Simulation summary

[DFT-PBEsol] tetragonal Gd1 Na1 O2 [I4₁/amd]: largest on-site spin moment = 6.895 μB
[DFT-PBE] tetragonal Hf1 O9 Pb3 Sn2 [P4/mmm]: a = 4.144 Å, length of lattice vector c = 12.35 Å, density ρ = 9.249 g cm⁻³, nearest-neighbor distance averaged over all atoms = 2.232 Å, shortest Sn nearest-neighbour distance = 2.048 Å, distance from tin to the furthest atom in its first coordination sphere = 2.072 Å
[DFT-r2SCAN] cubic Ca3 Se4 V1 [Pm3̄m]: arithmetic mean of the Voigt and Reuss shear moduli = 38.69 GPa, Young's modulus (Voigt–Reuss–Hill average) = 94.42 GPa, largest on-site spin moment = 2.730 μB, isotropic Poisson ratio (VRH) = 0.220, longitudinal wave speed c_L in a polycrystal = 5.099 km s⁻¹, polycrystalline transverse sound velocity = 3.054 km s⁻¹
[DFT-PBE] monoclinic Ge5 S1 Se1 Te3 [Cm]: a = 7.523 Å, length of lattice vector b = 4.100 Å, length of lattice vector c = 16.77 Å, density ρ = 5.539 g cm⁻³, nearest-neighbor distance averaged over all atoms = 2.688 Å, lattice angle β of the conventional cell = 96.54 deg
[RPBE] orthorhombic Ge4 Nb1 Ti3 [Pmmm]: density of states within about 0.2 eV of the Fermi energy = 0.579 states/eV per atom
[DFT-r2SCAN] cubic Co2 Ta1 [Fd3̄m], -1% biaxial strain in the (111) plane: computed band gap = 0.00 eV
[PW91] L12 Fe₃Ge: volume = 12.1 A^3/atom; vs observed: Fe3Ge (P63/mmc): volume = 12.21 Å³/atom (diffraction)
[DFT-r2SCAN] L12 Fe3Ga [Pm-3m]: magnetization M = 1.80 μB/atom
[PET-OMAD-S+D3(BJ) (machine-learned potential)] chalcopyrite silver aluminum selenide [I4̄2d], -4.5% biaxial strain in the (100) plane: volume = 22.6 A^3/atom; vs observed: unstrained AgAlSe2 (I-42d): volume = 23.83 Å³/atom (diffraction)
[PET-OMat-S (machine-learned potential)] orthorhombic Nb1 Si4 Ti1 [Amm2], -3% uniaxial strain along [001]: volume = 14.5 A^3/atom
[PBEsol+SOC] Ge2STe [Cm], -1% biaxial strain in the (001) plane: computed band gap = 0.26 eV
[DFT-PBE] hexagonal Co1 Mn1 [P6̄m2] (remark: doubtful): volume = 10.4 A^3/atom
[DFT-HSE06] CdHgS2 [P-4m2], -1.5% biaxial strain in the (001) plane: computed minimum vertical band gap = 0.910 eV
[GFN1-xTB (tight binding)] monoclinic Al1 As4 Ga3 [Cm], +1.5% uniaxial strain along [001]: total energy per atom referenced to zero strain = 1.026 meV per atom, stress along the uniaxial loading direction (positive for tension) = 0.953 GPa
[MEAM (force field)] trigonal Co1 Pd1 [P3m1], +1% biaxial strain in the (11-20) plane: volume = 13.2 A^3/atom
[HSE06@PBE] wurtzite zinc selenide, +2% biaxial strain in the (0001) plane, other dimensions held: computed minimum vertical band gap = 2.271 eV; vs observed: ZnSe (P63mc): band gap = 2.87 eV (at 15 K, by transmission spectroscopy, on a single crystal)
[DFT-PBEsol] monoclinic Pt1 S2 Sn1 Te2 [P2/m], +0.75% biaxial strain in the (001) plane: length of lattice vector b = 3.932 Å, length of lattice vector c = 6.599 Å, density ρ = 7.200 g cm⁻³, nearest-neighbor distance averaged over all atoms = 2.534 Å, shortest S nearest-neighbour distance = 2.391 Å, distance from sulfur to the furthest atom in its first coordination sphere = 2.660 Å
[DFT-PBE] tetragonal Al1 O6 Ti1 Y2 [P4/mmm] (remark: without LO-TO splitting): highest optical phonon frequency at Γ = 728 cm^-1
[LAK] Cd4SSeTe2 [P3m1], P3m1 order with 10% unlike pairs (remark: doubtful: it includes the strain energy of another functional's geometry): ΔE relative to the P3m1 ordered structure (20% unlike pairs) = -1.500 meV per atom
[DFT-r2SCAN] monoclinic Co1 Pd3 Pt4 Si8 [Pm], +2.4% uniaxial strain along [100]: volume = 14.6 A^3/atom
[vdW-DF-cx] orthorhombic Co1 Ni1 Pt1 [Imm2], +1.5% uniaxial strain along [100]: density of states within about 0.2 eV of the Fermi energy = 0.976 states/eV per atom, average Fermi velocity = 3.148 10⁵ m/s, near-E_F spin polarization = -62.31 %, largest on-site spin moment = 1.802 μB
[MACE-MPA-0 (machine-learned potential)] tetragonal Pd4 Si4 Sr1 Zr1 [P4mm]: formation energy per atom = -0.72 eV per atom
[DFT-r2SCAN] rhombohedral Pb1 Si4 [R3m]: density of states within about 0.2 eV of the Fermi energy = 0.105 states/eV per atom
[DFT (LDA)] trigonal Au1 B2 C2 In1 [P3̄m1]: density of states within about 0.2 eV of the Fermi energy = 0.360 states/eV per atom
[rev-vdW-DF2] orthorhombic La1 O6 Pb2 Ta1 [Pmm2]: volume = 17.3 A^3/atom
[DFT-HSE06] trigonal Al2 As1 P1 [P3m1], +1.2% shear strain between [0001] and [1-100]: computed band gap = 2.33 eV
[SevenNet-l3i5 (machine-learned potential)] orthorhombic Nb1 Rb1 Se3 [Amm2]: formation energy per atom = -0.80 eV per atom
[HSE06@PBE] orthorhombic Cd3 Se2 Te1 [Cmc2₁], -1.2% uniaxial strain along [100]: computed minimum vertical band gap = 1.426 eV
[DFT-PBEsol] Bi2RuVO6 [P4/mmm], at 4 GPa: volume = 11.6 A^3/atom
[DFT-PBEsol] rhombohedral InGaZnO₄ (IGZO) [R3m], -3% uniaxial strain along [11-20]: length of lattice vector c = 26.01 Å, density ρ = 6.421 g cm⁻³, nearest-neighbor distance averaged over all atoms = 1.978 Å, shortest Ga nearest-neighbour distance = 1.895 Å, distance from gallium to the furthest atom in its first coordination sphere = 1.981 Å, mean transverse normal strain = 1.039 %; vs observed: InGaZnO4 (amorphous): density = 5.9 g/cm³ (film, X-ray reflectivity)
[DFT-PBEsol] NiAs-type chromium antimonide (remark: doubtful): length of lattice vector c = 5.783 Å; vs observed: a = 4.122, c = 5.469 Å (295 K, powder X-ray diffraction)
[PBE+U] tetragonal Ba1 Ca1 Cr2 O6 [P4/mmm] (remark: not the ground state): magnetization M = 0.41 μB/atom